PET-OMAD-S (machine-learned potential) predicts that Au10SbAs (R32) has a volume of 17.6 Å³ per atom.

DFT (PBEsol) gives a neutral vacancy on the Si sublattice (V$_{\mathrm{Si}}$) (site 3 of 5) in Ge$_3$Si$_5$ (P3m1) (32-site supercell) a mean outward relaxation of the nearest neighbours around the defect of -0.124 angstrom and a largest atomic shift in the host crystal of 0.290 angstrom.

DFT-LDA predicts that PtNiSi2 (Pmc21) has a volume of 13.1 Å³ per atom.

DFT (PBEsol) predicts that Cd$_3$ZnSeSTe$_2$ (Cm) has a reciprocal of the direction-averaged inverse hole effective mass of 0.158 mₑ, a Voigt–Reuss–Hill shear modulus of 16.97 GPa, a Hill Young's modulus E$_H$ of 45.77 GPa, a highest Γ-point phonon frequency of the simulation cell of 257.4 cm^-1, a mixing enthalpy with respect to Cmm2 Cd$_3$ZnSe$_2$Te$_2$ and Cmm2 Cd$_3$ZnS$_2$Te$_2$ of 0.831 meV per atom and a Poisson's ratio from the Hill-averaged bulk and shear moduli of 0.348.

DFT (PBE) predicts that a Sc dopant on a Nb site (Sc$_{\mathrm{Nb}}$) (4-fold site) in Nb$_3$Ga$_2$ (P4/mbm) (1/18 substitution) has a D(E) averaged from about 0.4 eV below to about 0.4 eV above E$_F$ of 0.501 states/eV per atom.

DFT-LDA gives Zr$_2$SnPtS$_8$ (C2/m) (remark: doubtful) an average electron effective mass of 0.61 mₑ.

PET-OMAD-S (machine-learned potential) gives an As dopant on a Se site (As$_{\mathrm{Se}}$) in BiSbSeTe$_2$ (R3m) (1/7 substitution) (remark: doubtful: it includes the strain energy of another functional's geometry) a substitution energy of 0.99 eV.

DFT-LDA gives BAs (P6$_3$/mmc) a volume of 17.5 Å³ per atom. Measurements on BAs (F-43m) find a volume of 13.63 Å³/atom (diffraction).

DFT (PBEsol) predicts that a Mo dopant on a Ti site (Mo$_{\mathrm{Ti}}$) in HfZr$_2$TiSi$_4$ (Pm) (1/4 substitution) has a substitution energy of 1.22 eV.

PET-OMAD-S (machine-learned potential) predicts that an atomically thin sheet of 2H-TaS$_2$ (P6$_3$/mmc) (1L nanosheet) (remark: doubtful: it includes the strain energy of another functional's geometry) has a ΔE$_f$ of -1.11 eV/atom.

PET-OMAD-S (machine-learned potential) gives zinc-blende BP (F$\bar{4}$3m) a volume of 11.5 Å³ per atom. As measured, it has a volume of 11.68 Å³/atom (diffraction).

MACE-MPA-0 (machine-learned potential) predicts that NaCu$_4$SO$_3$ (P3m1) has a ΔE$_f$ of -0.53 eV/atom.